First-principles data

Calculations on the (0 0 1) surface plane of lithium chromium oxide (Li2CrO3) (space group C2/c) (thickness t = 9.3 Å) with PBE yield a magnetization M of 0.33 μ_B/atom.
With PBEsol, we obtain for the (100) surface of Sr2HfSnO6 (space group I4/m) (11.5 Å film) a valence band maximum below the vacuum level of 5.81 eV.
With PBEsol, we obtain for the (0001) surface of alpha-quartz SiO2 (space group P3121) (9.1 Å film) an EA of 4.66 eV. Experimentally, SiO2 (amorphous) has an electron affinity of 0.9 eV (300 K, approximate).
Calculations on the (11-20) surface of Ba2PCl (space group R-3m) (11.4 Å film) with PBEsol yield a valence band maximum below the vacuum level of 3.00 eV.
With HSE06, we obtain for a silicon-on-nitrogen substitution (site 2 of 6) in indium aluminum nitride (InAlN2) (space group P3m1) (1 of 18 replaced) a cell spin magnetic moment of 1.001 μB and a largest local magnetic moment (spin contribution) of 0.199 μB.
With LDA, we obtain for a neutral vacancy on the selenium sublattice in a sheet of gallium selenide (GaSe) (supercell of 36 atoms) (remark: doubtful) a valence band maximum below the vacuum level of 5.51 eV.
With rev-vdW-DF2, we obtain for a sheet of GeBi2Te4 (space group R-3m) (number of layers: 2) an EA of 4.41 eV.
With r2SCAN, we obtain for L12 TaIr3 (space group Pm-3m) a lattice constant a of 3.905 Å. Experimentally, it has a = 3.886 Å (diffraction).
With WC, we obtain for AuAg3 intermetallic (space group P-6m2) a DOS near E_F (about ±0.4 eV) of 0.272 states/eV per atom.
With r²SCAN+SOC, we obtain for a neutral vacancy on the carbon sublattice (next to 4 Ti and 2 W) in titanium tungsten carbide (Ti3WC2) (space group Ima2) (24-atom cell, chemical potentials of the pure elements) (remark: doubtful: it includes the strain energy of another functional's geometry) a formation enthalpy of 2.48 eV.
With PBEsol, we obtain for a sheet of Ni2Ga2S4Br3Cl (remark: doubtful) a spin polarization near the Fermi level of 5.48 %.
Calculations on lead calcium tungsten oxide (Pb2CaWO6) (space group I4/m) with vdW-DF2 yield an average electron effective mass of 0.89 m0.
Calculations on the (11-20) surface plane of NiAs-type CrSb (space group P63/mmc) (thickness t = 4.0 Å) with PBE yield a DOS near E_F (about ±0.4 eV) of 0.527 states/eV per atom, a spin polarization near the Fermi level of 63.06 % and a largest local magnetic moment (spin contribution) of 3.213 μB.
With PBE0@PBE, we obtain for the (1 0 0) surface plane of BiSi2NbO8 (space group I-4m2) (thickness t = 6.9 Å) a calculated electronic band gap of 4.46 eV.
With r2SCAN, we obtain for the (010) surface of In2AlPAs2 (space group Imm2) (18.7 Å film) a surface energy σ of 0.61 J/m2.
With SevenNet-0 (machine-learned potential), we obtain for magnesium zinc cadmium oxide (Mg2Zn3CdO6) (space group Cm) a G_VRH of 36.86 GPa, a Young's modulus (Voigt–Reuss–Hill average) of 100.2 GPa, a maximum zone-centre vibrational frequency of the computational cell of 559.5 1/cm, a formation energy referenced to the Cm phases of MgZn2O3 and MgCd2O3 of 11.86 meV atom⁻¹, a Poisson's ratio (Hill) of 0.358 and an aggregate compressional wave velocity V_P of 5.897 km/s.